DFT results

[DFT-HSE06] GeTe, neutral tellurium-on-germanium antisite (Te_Ge) in a sheet, 36-atom cell: calculated widest gap near the Fermi level = 0.660 eV, calculated gap between filled and empty levels = 0.660 eV
[DFT-PBE] Ga4AlB3N8 in Pmm2: calculated widest gap near the Fermi level = 2.720 eV, calculated gap between filled and empty levels = 2.720 eV
[DFT-HSE06] ordered Cd₀.₅Zn₀.₅S in P3m1, neutral zinc vacancy (V_Zn) (site 2 of 2), 32-atom cell: calculated widest gap near the Fermi level = 2.249 eV, calculated gap between filled and empty levels = 0.000 eV, net spin moment of the cell = 1.999 μB, largest spin moment on one atom = 0.288 μB
[HSEsol] sodium manganese oxide NaMnO₂ in P1̄, neutral manganese vacancy (V_Mn), 32-atom cell: calculated widest gap near the Fermi level = 1.142 eV, calculated gap between filled and empty levels = 0.398 eV, net spin moment of the cell = 5 μB, largest spin moment on one atom = 3.715 μB
[DFT-PBEsol] cubic SrTiO3 in Pm-3m, P substituting for O, 1 in 24: calculated widest gap near the Fermi level = 0.522 eV, calculated gap between filled and empty levels = 0.000 eV [observed: undoped SrTiO3 (perovskite, Pm-3m): band gap = 3.3 eV]
[HSE06@PBE] ordered Mg₀.₅Zn₀.₅SiN₂ in Pc, neutral nitrogen vacancy (V_N) (site 4 of 4), 32-atom cell: calculated widest gap near the Fermi level = 1.843 eV, calculated gap between filled and empty levels = 1.100 eV, net spin moment of the cell = 1 μB, largest spin moment on one atom = 0.164 μB
[DFT-HSE06] ordered Ge₁.₅Si₁.₅N₄ in R3: calculated widest gap near the Fermi level = 4.523 eV, calculated gap between filled and empty levels = 4.523 eV
[DFT-HSE06] aluminum arsenide AlAs in I4̄m2, neutral arsenic vacancy (V_As), under -1% of biaxial strain in the (001) plane, 32-atom cell (remark: doubtful: the moment doesn't fit the electron count, so bands are partly filled on this k-mesh): calculated widest gap near the Fermi level = 0.287 eV, calculated gap between filled and empty levels = 0.000 eV, net spin moment of the cell = 0.738 μB, largest spin moment on one atom = 0.032 μB [observed: undoped AlAs (cubic, F-43m): band gap = 2.16 eV (indirect)]